Simulation summary

Compound & Space group & expt. & Theory & Mean atomic volume [Å^3/atom] \\
\hline
monoclinic tricobalt tetraselenide & - & volume = 16.40 Å³/atom (diffraction) & r2SCAN & 16.9 \\
Au4PbP10 & R3m & - & r2SCAN & 20.6 \\
C10H18N8S2 & C2/c & - & r²SCAN+rVV10 & 9.3 \\
C8H9BrO2 & Pnma & - & r²SCAN+rVV10 & 9.8 \\